Calculated properties

Al3N2P in Cm, Si substituting for Al (site 5 of 6), 1 in 36 by r²SCAN -> lattice parameter a 12.46 Å, b-axis length 3.345 Å, lattice parameter c 7.967 Å, ⟨d_NN⟩ (dopant site, 2-fold coordination) 1.769 Å, change in average atomic volume 0.114 %
tetragonal AgPt₅Si in P4/mmm, tetragonal, Ga_Si center, substituted fraction x = 1/4 by r²SCAN -> lattice parameter a 3.926 Å, lattice parameter c 7.148 Å, ⟨d_NN⟩ (dopant site, 8-fold coordination) 2.504 Å, change in average atomic volume 0.711 %
trigonal K₂FrF₃ in P3̄m1, trigonal, Cl_F center (next to 6 K), 16.7% Cl-doped by HSE06 -> lattice parameter a 4.098 Å, lattice parameter c 10.16 Å, ⟨d_NN⟩ (dopant site, 6-fold coordination) 3.082 Å, change in average atomic volume 8.684 %
TaNb5Ir2 in P-4m2, Hf substituting for Nb (site 2 of 2), 1 in 20 by r²SCAN -> lattice parameter a 5.148 Å, lattice parameter c 5.170 Å, ⟨d_NN⟩ (dopant site, 14-fold coordination) 3.011 Å, change in average atomic volume 0.440 %
orthorhombic MgSrGe₃ in Cmcm, orthorhombic by r²SCAN -> lattice parameter a 4.332 Å, b-axis length 27.16 Å, lattice parameter c 3.997 Å, mass per unit volume 4.658 g cm⁻³, mean nearest-neighbour distance 2.709 Å, closest atom–atom distance 2.453 Å
hexagonal Bi₂Si₃O₉ in P6₃/m, hexagonal, Li_Bi center, substituted fraction x = 1/4 by r²SCAN -> lattice parameter a 6.731 Å, lattice parameter c 9.820 Å, ⟨d_NN⟩ (dopant site, 3-fold coordination) 2.028 Å, change in average atomic volume -0.657 %
triclinic Ni₅Nb₃Sb₅ in P1, triclinic, Mn_Nb center (site 1 of 2), substituted fraction x = 1/6 by r²SCAN -> lattice parameter a 5.928 Å, b-axis length 7.170 Å, lattice parameter c 7.196 Å, ⟨d_NN⟩ (dopant site, 4-fold coordination) 2.504 Å, change in average atomic volume -0.312 %
half-Heusler TiRhSb in F-43m by r²SCAN -> lattice parameter a 6.105 Å, mass per unit volume 7.957 g cm⁻³, mean nearest-neighbour distance 2.643 Å, closest atom–atom distance 2.643 Å; vs lab value: a = 6.088 Å (MgAgAs type)
monoclinic Cu₂Co₈NbTi in Cm, monoclinic, Pd_Cu center (next to 12 Co, 3 Cu and 1 Nb), substituted fraction x = 1/6 by r²SCAN (remark: doubtful) -> lattice parameter a 8.143 Å, b-axis length 4.695 Å, lattice parameter c 8.159 Å, ⟨d_NN⟩ (dopant site, 16-fold coordination) 2.775 Å, change in average atomic volume 0.574 %
B2 AlIr, Sc_Ir center, 6.25% Sc-doped by r²SCAN -> lattice parameter a 3.013 Å, ⟨d_NN⟩ (dopant site, 8-fold coordination) 2.710 Å, change in average atomic volume 1.993 %
hexagonal ZrSc₃ in P6̄m2, hexagonal by r²SCAN -> lattice parameter a 3.305 Å, lattice parameter c 10.35 Å, mass per unit volume 3.835 g cm⁻³, mean nearest-neighbour distance 3.192 Å, closest atom–atom distance 3.170 Å
Ga2PAs in P3m1, Se substituting for P (site 1 of 2), 1 in 8 by r²SCAN -> lattice parameter a 3.950 Å, lattice parameter c 12.90 Å, ⟨d_NN⟩ (dopant site, 4-fold coordination) 2.552 Å, change in average atomic volume 1.521 %
NiBiTe in P3m1 by r²SCAN -> lattice parameter a 3.930 Å, lattice parameter c 5.447 Å
Mg2SnSiN4 in I-42m, P substituting for N, 5% P by HSE06 -> lattice parameter a 4.544 Å, lattice parameter c 9.608 Å, mean distance between the dopant and the closest atom 2.158 Å, change in average atomic volume 3.310 %
tetragonal InPd₃La₂Si₄ in P4̄m2, tetragonal by r²SCAN -> lattice parameter a 4.292 Å, lattice parameter c 10.41 Å
K4Cu2PSb in Amm2 by r²SCAN -> lattice parameter a 6.139 Å, b-axis length 10.23 Å, lattice parameter c 7.514 Å
monoclinic MgCa₂Li₄Si₂N₆ in C2/m, monoclinic by HSE06 -> lattice parameter a 5.870 Å, b-axis length 9.760 Å, lattice parameter c 5.589 Å, angle between the a and c axes of the conventional cell 94.90 degrees; vs lab value: a = 5.906, b = 9.817, c = 5.611 Å (single crystal, 293 K, single-crystal X-ray diffraction, on the paper's own axes)
scheelite-type VScO₄ in I4₁/a, tetragonal, Lu_V center, substituted fraction x = 1/8 by r²SCAN -> lattice parameter a 4.918 Å, lattice parameter c 10.58 Å, ⟨d_NN⟩ (dopant site, 4-fold coordination) 2.079 Å, change in average atomic volume 2.382 %
monoclinic SO₃ in P2₁/c, monoclinic, P_O center (site 2 of 3), substituted fraction x = 1/24 by r2SCAN+D3(BJ) (remark: doubtful: the cells may differ in a second way, such as a distortion that only some of them made, so their differences needn't come from the stated change) -> lattice parameter a 6.287 Å, b-axis length 4.108 Å, lattice parameter c 9.272 Å, mean distance between the dopant and the closest atom 1.941 Å, change in average atomic volume 10.61 %
LaSi in Cmcm by r²SCAN -> lattice parameter a 4.611 Å, b-axis length 13.44 Å, lattice parameter c 6.657 Å, mass per unit volume 5.380 g cm⁻³, mean nearest-neighbour distance 2.822 Å, average distance d_avg from La to the 6 nearest atoms 3.190 Å; vs lab value: a = 4.562, b = 13.48, c = 6.626 Å (on the paper's own axes); LaSi (Pnma): density = 5.43 g/cm³ (X-ray)
tetragonal Ta₂TiSb in P4₂/mmc, tetragonal, Mo_Ti center, substituted fraction x = 1/8 by r²SCAN -> lattice parameter a 5.281 Å, lattice parameter c 5.187 Å, ⟨d_NN⟩ (dopant site, 2-fold coordination) 2.501 Å, change in average atomic volume -0.374 %
orthorhombic ZnMgO₂ in Pmma, orthorhombic, Hg_Zn center (site 1 of 2), substituted fraction x = 1/8 by r²SCAN -> lattice parameter a 8.569 Å, b-axis length 3.034 Å, lattice parameter c 6.055 Å, ⟨d_NN⟩ (dopant site, 6-fold coordination) 2.296 Å, change in average atomic volume 3.503 %
tetragonal Ge₄Si₃ in I4̄m2, tetragonal by r²SCAN -> lattice parameter a 3.939 Å, lattice parameter c 38.89 Å
orthorhombic Au₂LaGe₂ in Fmmm, orthorhombic by GGA-PBEsol -> lattice parameter a 6.272 Å, b-axis length 6.246 Å, lattice parameter c 10.40 Å, mass per unit volume 11.06 g cm⁻³, mean nearest-neighbour distance 2.696 Å, average distance d_avg from La to the 16 nearest atoms 3.388 Å
monoclinic PtRb₂C₄N₄ in C2/c, monoclinic, B_C center (site 2 of 2), substituted fraction x = 1/16 by HSE06 -> lattice parameter a 7.686 Å, b-axis length 11.14 Å, lattice parameter c 11.39 Å, mean distance between the dopant and the closest atom 1.325 Å, change in average atomic volume 0.067 %
alpha-Sn in Fd3̄m, cubic, Lu_Sn center, 3.12% Lu-doped by r²SCAN -> lattice parameter a 6.594 Å, ⟨d_NN⟩ (dopant site, 4-fold coordination) 2.952 Å, change in average atomic volume 1.263 %
tetragonal Pd₄La₂As₃Te in P4̄m2, tetragonal, Bi_As center (4-fold site), 8.33% Bi-doped by r²SCAN -> lattice parameter a 4.515 Å, lattice parameter c 10.34 Å, ⟨d_NN⟩ (dopant site, 4-fold coordination) 2.838 Å, change in average atomic volume 1.551 %
tetragonal Ni₂FeNb in I4/mmm, tetragonal, Zr_Nb center, substituted fraction x = 1/9 by r²SCAN -> lattice parameter a 3.662 Å, lattice parameter c 7.476 Å, ⟨d_NN⟩ (dopant site, 12-fold coordination) 2.646 Å, change in average atomic volume 0.790 %
rhombohedral GeSb₂Te₄ in R3m, rhombohedral by r2SCAN+rVV10 -> lattice parameter a 4.223 Å, lattice parameter c 42.88 Å
orthorhombic Ni₄Sc₃Ge₂Si₂ in Immm, orthorhombic by r²SCAN -> lattice parameter a 3.831 Å, b-axis length 6.484 Å, lattice parameter c 12.78 Å
rhombohedral BiBaO₃, Ag_Bi center (site 1 of 2), 12.5% Ag-doped by r²SCAN -> lattice parameter a 6.128 Å, lattice parameter c 14.90 Å, ⟨d_NN⟩ (dopant site, 6-fold coordination) 2.253 Å, change in average atomic volume -2.558 %
hexagonal Hf₂S in P6₃/mmc, hexagonal, Sr_Hf center, substituted fraction x = 1/16 by r²SCAN -> lattice parameter a 3.413 Å, lattice parameter c 11.91 Å, ⟨d_NN⟩ (dopant site, 3-fold coordination) 2.793 Å, change in average atomic volume 3.351 %